Within r2SCAN+rVV10, tetragonal Bi2InO2SeSCl (No. 107) is found to have a crystallographic density Dx of 7.48 g/cm^3 and a cohesive energy per atom of 3.67 eV/atom.
Within DFT (r2SCAN), hexagonal TlCu3Ti2S5 (No. 187) is found to have a volume of 18.1 Å³/atom.
Within AFQMC on cohesion (with the RPA's size correction), orthorhombic Cs2SrTe2 (No. 72) is found to have an AFQMC cohesive energy of 3.03 eV/atom and a relative correlation contribution to the cohesive energy of 31 %.
rhombohedral YTiO3 (No. 148) was studied in r2SCAN+U, where its magnetization M equals 0.00 μ_B/atom. Measurements on YTiO3 (orthorhombic GdFeO3-type perovskite, Pnma) find a saturation moment per atom of 0.168 μB (single crystal, 5 K, SQUID magnetometry).
Within DFT (r2SCAN), orthorhombic samarium orthochromite is found to have a crystallographic density Dx of 7.36 g/cm^3 and an energy above the convex hull of competing phases of -98 meV atom⁻¹. Experiment gives it a density of 7.352 g/cm³ (perovskite, from unit-cell volume).
Within hybrid DFT (HSE06), Cu2CrO5 (C2/c) is found to have a magnetization M of 0.00 μ_B/atom.
Within hybrid DFT (HSE06), monoclinic Co2O(PO4) (No. 15) is found to have a computed Eg (direct) of 2.36 eV and a crystallographic density Dx of 4.40 g/cm^3.
Within r2SCAN+rVV10, monoclinic C9S(60-1) (No. 12) is found to have a surface energy per unit area of 0.20 J/m^2.
rhombohedral RbEuS2 (No. 166) was studied in DFT (r2SCAN), where its computed bandgap equals 0.00 eV.
orthorhombic CeMnFeB6 (No. 44) was studied in DFT (r2SCAN), where its highest magnetic moment on any atom equals 1.94 μ_B, its saturation magnetization equals 0.00 T, its spin polarization ratio at the Fermi energy (absolute value) equals 0.00 % and its min(E_non-FM) − EFM equals -91 meV per magnetic atom.
rhombohedral CdSnAs (No. 166) was studied in r2SCAN+rVV10, where its crystallographic density Dx equals 5.86 g/cm^3, its energy above the convex hull of competing phases equals 28 meV atom⁻¹, its cohesive energy per atom equals 2.71 eV/atom and its density of states at the Fermi energy equals 0.06 per eV per atom.
Within derived from the RPA on the spins' coupling (on r2SCAN+U's orbitals), trigonal NbV7Te8 (No. 164) is found to have a RPA energy of the ferromagnetic state relative to the most stable antiparallel order of 258 meV per magnetic atom.
Within DFT (r2SCAN), rhombohedral Sc3MoN5 (No. 166) is found to have a crystallographic density Dx of 4.30 g/cm^3, an energy above the convex hull of competing phases of 194 meV atom⁻¹ and a cohesive energy per atom of 6.04 eV/atom.
orthorhombic LiCaAs(102) (No. 62) was studied in DFT (r2SCAN), where its surface energy per unit area equals 0.84 J/m^2.
TbInZrS5 (Pnma) was studied in DFT (r2SCAN) (remark: 4f moments left out), where its magnetization M equals 0.00 μ_B/atom.
Within DFT (r2SCAN), monoclinic CaMoN3 (No. 12) is found to have a ΔHf of -0.76 eV/atom.